| Compound | Symmetry | Case | Theory | Remark | Result | observed |
|---|---|---|---|---|---|---|
| AgMnF3 | R-3 | - | PBE+U | - | net magnetic moment 0.00 μB/atom | - |
| Sn₂SSe | #129 | - | GGA-PBEsol | - | volume 25.0 Å³/atom | - |
| Ag₂NiSn | #6 | +1.5% equibiaxial strain in (001) | PET-OMat-S (machine-learned potential) | - | volume 17.5 Å³/atom | - |
| Mg2NiCd2Zn | F222 | - | GGA-PBEsol | - | formation energy -0.12 eV/atom | - |
| 2H-WSe₂ | #194 | under an applied pressure of 1 GPa | LDA | - | volume 19.2 Å³/atom | WSe2 (P63/mmc) at ambient pressure: volume 20.15 Å³/atom (diffraction) |
| NaMgSb | #129 | - | GGA-PBE | doubtful | mean electronic relative permittivity 9.494; long-wavelength refractive index (mean over directions) 3.081 | - |
| ThIr2Si2 | P4/nmm | +3% biaxial strain in the (001) plane, other dimensions held | r²SCAN | - | density of states within about 0.2 eV of the Fermi level 0.449 states/eV per atom; energy relative to the unstrained cell 39.94 meV/atom; mean in-plane stress, positive in tension 11.62 GPa | - |
| fcc Mo | - | - | GGA-PBE | - | volume 16.0 Å³/atom | Mo (Im-3m): volume 15.58 Å³/atom (diffraction) |
| Mg₃PAs | #67 | uniaxially strained by +1.2% along [001] | GGA-PBEsol | - | energy relative to the unstrained cell 0.851 meV/atom; uniaxial stress, positive in tension 1.034 GPa | - |
| beta-Si₃N₄ | - | +0.8% equibiaxial strain in (0001) | HSE | - | calculated band gap 5.92 eV | unstrained Si3N4 (amorphous): band gap 5.0 eV (298 K) |
| CsLaAsCl | #160 | - | PET-OMAD-S (machine-learned potential) | - | bulk modulus 27 GPa | - |
| CuGa₅S₈ | #111 | - | PET-OMat-S+D3(BJ) (machine-learned potential) | - | volume 20.2 Å³/atom | - |
| 3C-SiC | - | +4.5% equibiaxial strain in (001) | GGA-PBEsol | - | density 3.047 g/cm³; mean distance to the nearest neighbour 1.924 Å; shortest distance from Si to its first shell of neighbours 1.924 Å; longest distance from Si to its first shell of neighbours 1.924 Å; strain normal to the (001) plane -3.361 % | unstrained SiC (β, F-43m): density 3.2 g/cm³ (powder) |
| HfZrSnS₆ | #156 | - | r2SCAN+D3(BJ) | - | formation energy -1.45 eV/atom | - |
| α-Cs₃Sb₂Cl₉ | #150 | -1.5% equibiaxial strain in (112̄0) | GGA-PBE | - | hole mass (harmonic mean over directions) 0.931 m_e; energy relative to the unstrained cell 1.087 meV/atom; mean in-plane stress, positive in tension -0.268 GPa | - |
| BaCuSnS₄ | #107 | - | GGA-PBEsol | - | volume 23.0 Å³/atom | - |
| anti-Ruddlesden–Popper Ba₄As₂O | #139 | - | PET-OMat-S+D3(BJ) (machine-learned potential) | - | volume 33.0 Å³/atom | - |
| CaSnO3 | R-3 | at 3 GPa | PBE+D3(BJ) | doubtful | hole mass (harmonic mean over directions) 2.286 m_e | - |
| Ge₂SiN₄ | #6 | +3% equibiaxial strain in (001) | SevenNet-l3i5+D3(BJ) (machine-learned potential) | - | volume 12.2 Å³/atom | - |
| ScInAlN₃ | #164 | P3̄m1-ordered, unlike-pair fraction 33% | PET-OMAD-S (machine-learned potential) | - | volume 10.7 Å³/atom | - |
| SiSn | Cm | - | AM05 | - | density of states within about 0.2 eV of the Fermi level 0.067 states/eV per atom | - |
| MnFePtPd9 | P3m1 | - | GGA-PBE | - | density 11.61 g/cm³; mean distance to the nearest neighbour 2.733 Å; lattice constant a 5.543 Å; lattice constant c 6.796 Å; mean distance from the Pd site to its 12 nearest neighbours 2.772 Å | - |
| CoNiBr4 | - | sheet | WC | - | work function 5.69 eV | - |
| NbCrAlC | #187 | +1.6% equibiaxial strain in (112̄0) | PET-OMAD-S (machine-learned potential) | - | energy relative to the unstrained cell 6.537 meV/atom; mean in-plane stress, positive in tension 5.039 GPa | - |